Compound; Symmetry; Theory; Result; experimental value
ZnFe2(SeO3)4; Pc, #7; r²SCAN+U; "largest sphere-integrated spin magnetic moment 3.99 μ_B; mean spin splitting ⟨ΔEs⟩ of the filled bands (topmost 1 eV) 0.015 eV; splitting between spin-up and spin-down bands averaged over the bottom 1 eV of empty states 0.011 eV; energy of the most stable non-altermagnetic spin configuration with respect to the most stable altermagnetic one 0.5 meV per magnetic atom"; -
TlMn3S5; P-1, #2; r2SCAN; largest sphere-integrated spin magnetic moment 3.65 μ_B; -
EuGeRuO6; P312, #149; r2SCAN; largest sphere-integrated spin magnetic moment 6.05 μ_B; -
CaTi2O4; Pmmn; r²SCAN+U; "largest sphere-integrated spin magnetic moment 0.65 μ_B; energy of the most stable non-altermagnetic spin configuration with respect to the most stable altermagnetic one -8.8 meV per magnetic atom"; -
LuAm2TaO6; P21/c; r2SCAN; "largest sphere-integrated spin magnetic moment 6.11 μ_B; energy of the most stable non-altermagnetic spin configuration with respect to the most stable altermagnetic one -13 meV per magnetic atom"; -
TlFe(SO4)2; R-3, #148; r²SCAN+U; largest sphere-integrated spin magnetic moment 4.07 μ_B; -
Rh2VAl; P4/mmm, #123; r2SCAN; largest sphere-integrated spin magnetic moment 1.04 μ_B; -
trimanganese dinitride; R-3c, #167; r2SCAN; largest sphere-integrated spin magnetic moment 3.35 μ_B; Mn3N2 (I4/mmm): ordered moment = 3.4 μB (for Mn, 11 K, neutron powder diffraction)
CaY2Sc; P4/mmm; r2SCAN; largest sphere-integrated spin magnetic moment 0.40 μ_B; -
MnSc2NpO8; Cmmm, #65; r²SCAN+U; largest sphere-integrated spin magnetic moment 2.61 μ_B; -
Ba2RhOF6; Cc, #9; r2SCAN; "largest sphere-integrated spin magnetic moment 0.23 μ_B; mean spin splitting ⟨ΔEs⟩ of the filled bands (topmost 1 eV) 0.009 eV; splitting between spin-up and spin-down bands averaged over the bottom 1 eV of empty states 0.012 eV; energy of the most stable non-altermagnetic spin configuration with respect to the most stable altermagnetic one -0.1 meV per magnetic atom"; -
Zr4V3WFe4; Amm2, #38; r2SCAN; "largest sphere-integrated spin magnetic moment 2.60 μ_B; energy of the most stable non-altermagnetic spin configuration with respect to the most stable altermagnetic one -218 meV per magnetic atom"; -